Q: What does DFT (PBE) give for the Mo-W-Ru-Co compound MoWRu4Co2 (space group P-6m2) (+2% isotropic strain within the (0001) plane)?
A: The lattice constant a is 2.788 Å, the lattice constant c is 16.77 Å, the density is 11.80 g/cm³, the mean distance to the nearest neighbour is 2.608 Å, the shortest distance from Co to its first shell of neighbours is 2.573 Å and the longest distance from Co to its first shell of neighbours is 2.788 Å.

Q: What does DFT (PBE) give for InGa3AlSb5 (space group Imm2)?
A: The lattice constant a is 4.469 Å, the lattice constant b is 4.471 Å, the lattice constant c is 31.38 Å, the density is 5.084 g/cm³, the mean distance to the nearest neighbour is 2.717 Å and the shortest distance from In to its first shell of neighbours is 2.832 Å.

Task: estimate the rev-vdW-DF2 result for B3 Ga2 In1 N6 (space group R3) (under an applied pressure of 3 GPa).
Answer: lattice constant a 5.000 Å, lattice constant c 18.34 Å, density 4.652 g/cm³ and mean distance to the nearest neighbour 1.577 Å

Task: estimate the DFT (PBE) result for InAl5 (space group P2/m) (+2.4% uniaxial strain along [001]).
Answer: lattice constant a 5.091 Å, lattice constant b 2.980 Å, lattice constant c 7.376 Å, density 3.706 g/cm³, mean distance to the nearest neighbour 2.875 Å and shortest distance from In to its first shell of neighbours 2.950 Å

Q: What does rVV10 give for the tantalum tin sulfide TaSn4S10 (space group P-3m1)?
A: The lattice constant a is 3.674 Å, the lattice constant c is 29.34 Å, the density is 4.727 g/cm³, the mean distance to the nearest neighbour is 2.594 Å, the shortest distance from S to its first shell of neighbours is 2.552 Å and the longest distance from S to its first shell of neighbours is 2.606 Å.

Task: estimate the DFT (PBE) result for La2ScAlO6 (space group P4/mmm) (at 5 GPa).
Answer: lattice constant a 3.937 Å, lattice constant c 7.738 Å, density 6.171 g/cm³ and mean distance to the nearest neighbour 2.071 Å

Task: estimate the DFT (PBE) result for hexagonal BaTiS3 (space group P63/mmc) (under an applied pressure of 6 GPa).
Answer: lattice constant a 6.530 Å, lattice constant c 5.659 Å, density 4.471 g/cm³, mean distance to the nearest neighbour 2.575 Å, shortest distance from S to its first shell of neighbours 2.402 Å and longest distance from S to its first shell of neighbours 2.402 Å
When BaTiS3 (P63/mmc) at ambient pressure is measured, a = 6.756, c = 5.798 Å (diffraction).

Task: estimate the DFT (PBEsol) result for the tin silicide SnSi3 (space group P3m1).
Answer: lattice constant a 4.015 Å, lattice constant c 6.671 Å, density 3.618 g/cm³, mean distance to the nearest neighbour 2.418 Å, shortest distance from Sn to its first shell of neighbours 2.524 Å and longest distance from Sn to its first shell of neighbours 2.596 Å

Task: estimate the DFT (PBEsol) result for LiMnAs (space group P4/nmm).
Answer: lattice constant a 3.679 Å, lattice constant c 6.353 Å, density 5.284 g/cm³, mean distance to the nearest neighbour 2.479 Å, shortest distance from Li to its first shell of neighbours 2.659 Å and longest distance from Li to its first shell of neighbours 2.845 Å
Experiment gives LiMnAs (LiMnP type, P4/nmm) a density of 4.02 g/cm³ (measured density).

Task: estimate the r2SCAN meta-GGA result for the rubidium platinum carbide Rb2PtC2 (space group P-3m1).
Answer: lattice constant a 5.405 Å, lattice constant c 5.203 Å, density 4.920 g/cm³ and mean distance to the nearest neighbour 2.165 Å
Measurements on it find a = 5.369, c = 5.224 Å (diffraction).

Task: estimate the PBE+D3(BJ) result for TiW2NbS8 (space group P3m1).
Answer: lattice constant a 3.221 Å, lattice constant c 23.87 Å, density 5.922 g/cm³, mean distance to the nearest neighbour 2.422 Å, shortest distance from S to its first shell of neighbours 2.399 Å and longest distance from S to its first shell of neighbours 2.452 Å

Task: estimate the DFT (PBEsol) result for a 2D sheet of Bi1 Sb1 Te3.
Answer: lattice constant a 4.279 Å, lattice constant b 7.426 Å, mean distance to the nearest neighbour 3.006 Å and height between the outermost atoms 7.435 Å

Task: estimate the DFT (PBE) result for the barium strontium hafnium oxide BaSrHf2O6 (space group Pmm2) (+2% isotropic strain within the (100) plane).
Answer: lattice constant a 4.141 Å, lattice constant b 8.526 Å, lattice constant c 4.263 Å, density 7.479 g/cm³, mean distance to the nearest neighbour 2.244 Å and strain normal to the (100) plane -0.917 %

Task: estimate the DFT (PBEsol) result for the cobalt manganese sulfide Co3Mn2S2 (space group R-3m) (-1.5% isotropic strain within the (0001) plane).
Answer: lattice constant a 4.949 Å, lattice constant c 12.06 Å, density 6.832 g/cm³, mean distance to the nearest neighbour 2.217 Å, shortest distance from Mn to its first shell of neighbours 2.453 Å and longest distance from Mn to its first shell of neighbours 2.474 Å

Task: estimate the DFT (PBE) result for the manganese cobalt silicide Mn3Co9Si (space group P63/mmc).
Answer: lattice constant a 7.023 Å and lattice constant c 6.996 Å

Q: What does DFT (PBEsol) give for Ti2AgCu (space group P4mm)?
A: The lattice constant a is 3.153 Å, the lattice constant c is 6.079 Å, the density is 7.342 g/cm³ and the mean distance to the nearest neighbour is 2.661 Å.

Q: What does r2SCAN+rVV10 give for the niobium tungsten molybdenum selenide NbWMo2Se8 (space group P-6m2)?
A: The lattice constant a is 3.347 Å, the lattice constant c is 26.09 Å, the density is 7.222 g/cm³, the mean distance to the nearest neighbour is 2.549 Å, the shortest distance from Mo to its first shell of neighbours is 2.538 Å and the longest distance from Mo to its first shell of neighbours is 2.539 Å.

Q: What does r2SCAN meta-GGA give for ilmenite-type MnGeO3 (ε_[0001] = -2.4%, uniaxial)?
A: The lattice constant a is 5.045 Å, the lattice constant c is 14.02 Å, the density is 5.659 g/cm³, the mean distance to the nearest neighbour is 1.916 Å, the shortest distance from O to its first shell of neighbours is 1.876 Å and the longest distance from O to its first shell of neighbours is 2.076 Å.
As measured, unstrained MnGeO3 (ilmenite, R-3) has a = 5.015, c = 14.331 Å. As measured, unstrained MnGeO3 (orthopyroxene, Pbca) has a density of 4.777 g/cm³ (calculated from lattice constants, X-ray diffraction).

Q: What does PBE+U give for Ge1 Na2 Ni1 O4 (space group Pc)?
A: The lattice constant a is 5.365 Å, the lattice constant b is 5.806 Å, the lattice constant c is 8.898 Å and the β of the conventional cell is 127.0 °.

Q: What does DFT (PBEsol) give for Ge5 N8 Si1 (space group Pm) (+1% isotropic strain within the (100) plane)?
A: The lattice constant a is 7.943 Å, the lattice constant b is 3.085 Å, the lattice constant c is 8.068 Å, the density is 4.899 g/cm³, the mean distance to the nearest neighbour is 1.814 Å and the shortest distance from N to its first shell of neighbours is 1.742 Å.

Task: estimate the DFT (PBE) result for Ge1 O4 Si1 (space group F-43m).
Answer: lattice constant a 7.731 Å, density 2.368 g/cm³ and mean distance to the nearest neighbour 1.636 Å

Task: estimate the DFT (PBEsol) result for the hafnium zirconium nitride HfZrN2 (space group P4mm) (+2% isotropic strain within the (001) plane).
Answer: lattice constant a 3.256 Å, lattice constant c 13.50 Å, density 10.36 g/cm³, mean distance to the nearest neighbour 2.238 Å, shortest distance from Zr to its first shell of neighbours 2.268 Å and longest distance from Zr to its first shell of neighbours 2.303 Å

Task: estimate the DFT-LDA result for the Hf-Ni-Ga compound HfNi12Ga3 (space group P4/mmm) (+2% isotropic strain within the (001) plane).
Answer: lattice constant a 3.624 Å, lattice constant c 13.54 Å, density 10.20 g/cm³, mean distance to the nearest neighbour 2.461 Å, shortest distance from Ni to its first shell of neighbours 2.442 Å and longest distance from Ni to its first shell of neighbours 2.569 Å

Q: What does PBE+D3(BJ) give for Al2 As3 P3 Sb4 (space group P3m1) (under an applied pressure of 1 GPa)?
A: The lattice constant a is 3.841 Å, the lattice constant c is 24.71 Å, the density is 4.517 g/cm³, the mean distance to the nearest neighbour is 2.524 Å, the shortest distance from Sb to its first shell of neighbours is 2.612 Å and the longest distance from Sb to its first shell of neighbours is 2.694 Å.

Q: What does r2SCAN meta-GGA give for the hafnium titanium silicide HfTi7Si8 (space group Pm)?
A: The lattice constant a is 8.241 Å, the lattice constant b is 3.652 Å, the lattice constant c is 8.279 Å, the density is 5.095 g/cm³, the mean distance to the nearest neighbour is 2.487 Å and the β of the conventional cell is 105.1 °.

Task: estimate the r2SCAN meta-GGA result for the potassium zirconium molybdenum sulfide K2ZrMoS6 (space group P4/mmm) (under an applied pressure of 6 GPa).
Answer: lattice constant a 4.794 Å, lattice constant c 9.531 Å, density 3.469 g/cm³ and mean distance to the nearest neighbour 2.559 Å

Q: What does DFT (PBEsol) give for Mg2Cd3Zn3O8 (space group P3m1) (+2.4% uniaxial strain along [0001])?
A: The lattice constant a is 3.324 Å, the lattice constant c is 22.57 Å, the density is 5.459 g/cm³, the mean distance to the nearest neighbour is 2.011 Å, the shortest distance from Zn to its first shell of neighbours is 1.953 Å and the longest distance from Zn to its first shell of neighbours is 2.022 Å.

Task: estimate the DFT (PBE) result for the Sm-Ti-V-Fe compound SmTiVFe10 (space group Imm2).
Answer: lattice constant a 4.689 Å, lattice constant b 8.528 Å and lattice constant c 8.613 Å

Q: What does DFT (PBEsol) give for In6Se7 (space group P21/m)?
A: The lattice constant a is 9.395 Å, the lattice constant b is 4.065 Å, the lattice constant c is 17.47 Å, the density is 6.287 g/cm³, the mean distance to the nearest neighbour is 2.718 Å and the β of the conventional cell is 100.6 °.
In experiments on In6Se7 (P21/m), a = 9.433 Å (on the paper's own axes).

Q: What does r2SCAN meta-GGA give for the lithium tantalum niobium oxide Li2TaNbO6 (space group C2) (+1% isotropic strain within the (100) plane)?
A: The lattice constant a is 5.034 Å, the lattice constant b is 9.724 Å, the lattice constant c is 5.089 Å, the density is 5.222 g/cm³, the mean distance to the nearest neighbour is 1.976 Å and the shortest distance from Li to its first shell of neighbours is 2.039 Å.

Q: What does DFT-LDA give for C2 Si1 Ti1 (space group P63mc)?
A: The lattice constant a is 3.201 Å, the lattice constant c is 10.18 Å, the density is 3.677 g/cm³ and the mean distance to the nearest neighbour is 1.899 Å.

Task: estimate the rVV10 result for Al1 B2 N3 (space group Amm2).
Answer: lattice constant a 6.598 Å, lattice constant b 2.678 Å, lattice constant c 14.42 Å, density 2.362 g/cm³ and mean distance to the nearest neighbour 1.500 Å